Simulation summary

crystal; symmetry; system; method; remark; top zone-centre optical mode [cm⁻¹]; measured
L12 VPd₃; -; +2.4% (111) biaxial strain, out-of-plane dimension fixed; SevenNet-0 (machine-learned potential); "not the ground state; without LO-TO splitting"; 164; -
Ba2CN2BrI; Cm; -; r2SCAN; without LO-TO splitting; 2000; -
Li₉NTe₃; Pm3̄m; -; PET-OMat-S (machine-learned potential); without LO-TO splitting; 478; -
Zn₄OTe₃; P4̄3m; -; PBEsol; without LO-TO splitting; 339; -
Ni₂AuCd; P4/mmm; [100] axis strained uniaxially by +0.5%; r2SCAN; without LO-TO splitting; 223; -
HfV₃C₄; Pm3̄m; -; GFN1-xTB (tight binding); without LO-TO splitting; 888; -
V₃WSi₂; Fmm2; -; HSE06; without LO-TO splitting; 509; -
CaPd₂Sn; R3̄m; -; BEEF-vdW; without LO-TO splitting; 212; -
WPt₃In₂; P4/mmm; -; PET-OMat-S (machine-learned potential); without LO-TO splitting; 154; -
AlB2-type ScZn₂; -; -1% equibiaxial strain in (0001); HSE06; without LO-TO splitting; 227; -
Y₄S₂TeSeH₄; C2/m; -; PBEsol; without LO-TO splitting; 1200; -
orthorhombic tungsten diphosphide; -; -1% equibiaxial strain in (001); PBEsol; without LO-TO splitting; 544; unstrained WP2 (Cmc21): highest zone-centre phonon 550 cm⁻¹ (single crystal, Raman scattering)
SnCd₂Te₃; Pmn2₁; -; PBEsol; without LO-TO splitting; 162; -
Ca₂Ga₂In; Immm; -; PBEsol; without LO-TO splitting; 206; -
χ-WCo₃; -; -3% equibiaxial strain in (0001); EAM (force field); without LO-TO splitting; 329; -
Cs₂LiYI₆; Fm3̄m; -; r2SCAN; without LO-TO splitting; 187; -
cubic manganese hexafluorozirconate; Fm3̄m; -; PET-OMat-S (machine-learned potential); without LO-TO splitting; 619; -
SrPdBi₂O₆; R3; -; r2SCAN; without LO-TO splitting; 618; -
IrRhCdIn; F4̄3m; -; r2SCAN; without LO-TO splitting; 184; -
TiAg3; P63/mmc; +2% biaxial strain in the (0001) plane, other dimensions held; r2SCAN; "doubtful; without LO-TO splitting"; 193; -
NaIn₃P₂Te₂; P4̄m2; -3% equibiaxial strain in (001); LDA; without LO-TO splitting; 331; -
stannite Cu₂HgGeS₄; -; [110] axis strained uniaxially by -2.25%; r2SCAN; without LO-TO splitting; 378; -
ordered Cs₀.₅K₀.₅LiSe; P4mm; -; PBEsol; without LO-TO splitting; 360; -
LaAu₂Cu₂; I4/mmm; -; HSE06; without LO-TO splitting; 164; -
LaPt₃P; P4mm; -; PET-MAD-S 1.6 (machine-learned potential); without LO-TO splitting; 359; -
AuCu4; I4/m; -; PBEsol; without LO-TO splitting; 216; -
LiO (lithium peroxide); P4₂/mnm; at 3 GPa; PBEsol; without LO-TO splitting; 885; LiO (P63/mmc) at ambient pressure: highest zone-centre phonon 788 cm⁻¹ (powder, Raman)
CsZn₄BiAs₂; P4/mmm; [001] axis strained uniaxially by -2%; HSE06; without LO-TO splitting; 216; -
BaCu₂Te₂; I4/mmm; -; PBEsol; without LO-TO splitting; 143; -
MgCd2Se3; Cc; -; PBEsol; without LO-TO splitting; 283; -
AgBiOSe; P4/nmm; +1.5% equibiaxial strain in (110); PBEsol; without LO-TO splitting; 404; -
Th₂N₂Se; P3̄m1; -; r2SCAN; without LO-TO splitting; 490; -